Computed values

Calculations on BaSr2I6 [R-3m] with DFT-HSE06 yield a calculated minimum direct band gap of 4.855 eV.
In the lab, BeSe (zincblende, F-43m) shows a smallest direct gap of 5.5 eV (direct gap at zone centre). With HSE06+D3(BJ), we obtain for BeSe [P-3m1] a calculated minimum direct band gap of 5.165 eV.
With WC, we obtain for zinc-blende Si0.5Ge0.5 a calculated minimum direct band gap of 1.518 eV.
As measured, SnI2 (layered 2H-PbI2 type (1T) monolayer, P-3m1) has a band gap of 2.9 eV (monolayer, film, scanning tunnelling spectroscopy). Calculations on SnI2 [R-3m] with evGW0@r²SCAN yield a calculated minimum direct band gap of 2.719 eV.
With DFT-HSE06, we obtain for AlBN2 [Pmn21] (+3% (100) biaxial strain, out-of-plane dimension fixed) a calculated minimum direct band gap of 5.955 eV.
With DFT-PBEsol, we obtain for Pb5S4Te [R-3m] (+2% biaxial strain in the (11-20) plane, other dimensions held) a calculated minimum direct band gap of 0.422 eV.
With DD-r²SCANH, we obtain for CaMg5P4 [P-3m1] (+1.6% (0001) biaxial strain) a calculated minimum direct band gap of 3.022 eV.
Calculations on Cs3NaS [Pm-3m] with DFT-HSE06 yield a calculated minimum direct band gap of 0.937 eV.
With r²SCAN+SOC, we obtain for CdHfO3 [R-3] a calculated minimum direct band gap of 3.655 eV.
With rSCAN, we obtain for MgAl2GeN4 [Pm] a calculated minimum direct band gap of 2.796 eV.
With HSEsol, we obtain for NaInS2 [R-3m] (same cell size and shape as NaInSe2) a calculated minimum direct band gap of 2.459 eV.
Calculations on Li2SrSiO4 [I-42m] with DFT-r2SCAN yield a calculated minimum direct band gap of 6.401 eV.
With DFT-r2SCAN, we obtain for CdHgZnTe3 [Pmm2] a calculated minimum direct band gap of 0.632 eV.
Calculations on LuScV2O8 [I-4m2] with mBJ yield a calculated minimum direct band gap of 3.826 eV.
Calculations on ordered Sc0.875In0.125N [I4/mmm] with HSEsol yield a calculated minimum direct band gap of 1.139 eV.
Calculations on KLiMgS2 [I-4m2] with DFT-HSE06 yield a calculated minimum direct band gap of 4.500 eV.
Calculations on BaGeF6 [R-3m] (same cell size and shape as BaSiF6) with DFT-HSE06 yield a calculated minimum direct band gap of 8.738 eV.
Calculations on SiF4 [I-43m] (8 GPa) with rVV10 yield a calculated minimum direct band gap of 8.359 eV.
With r²SCAN+rVV10, we obtain for ordered Cd0.5Mg0.5Se0.25Te0.75 [P3m1] a calculated minimum direct band gap of 1.732 eV.
With WC, we obtain for BaScSiF [P4/nmm] (-1.5% (100) biaxial strain) a calculated minimum direct band gap of 0.452 eV.
Calculations on InCu3S2 [C2/m] with DFT-HSE06 yield a calculated minimum direct band gap of 1.356 eV.
Calculations on GeSi5 [I-4m2] (3 GPa) with SCAN0 yield a calculated minimum direct band gap of 1.914 eV.
With MS2, we obtain for Ga2AlBN4 [P-42m] a calculated minimum direct band gap of 2.855 eV.
With DSH, we obtain for ordered Sn0.5Ge0.5O2 [I-4m2] (5 GPa) a calculated minimum direct band gap of 5.374 eV.
With PBE0+SOC, we obtain for HgTl2PbCl4 [C2/m] a calculated minimum direct band gap of 3.743 eV.
With DFT-HSE06, we obtain for ordered BeS0.5Se0.5 [P-4m2] (8 GPa) a calculated minimum direct band gap of 3.433 eV.
With DFT-HSE06, we obtain for Li3BrICl [Cc] (+1.5% (100) biaxial strain) a calculated minimum direct band gap of 5.467 eV.
Experimentally, As2Se3 (phase not stated) at ambient pressure has a smallest direct gap of 2.0 eV (single crystal, 300 K, optical absorption). Calculations on As2Se3 [P-3m1] (4 GPa) with HSE12s yield a calculated minimum direct band gap of 0.664 eV.
Measurements on unstrained LiNbO3 (R3c) find a smallest direct gap of 3.8 eV (single crystal, optical absorption). Calculations on rhombohedral LiNbO3 [R3c] (+1.2% uniaxial deformation along [0001]) with GW (G₀W₀@HSE06) yield a calculated minimum direct band gap of 5.634 eV.
With DFT-HSE06, we obtain for In3Ga3Sb2P4 [Cm] (-0.8% (001) biaxial strain) a calculated minimum direct band gap of 0.744 eV.
With DFT-HSE06, we obtain for CdLuAsS [R3m] a calculated minimum direct band gap of 2.083 eV.
With HISS, we obtain for NaAgCdSiTe4 [I-4] (same cell size and shape as NaAgZnSiTe4) a calculated minimum direct band gap of 2.600 eV.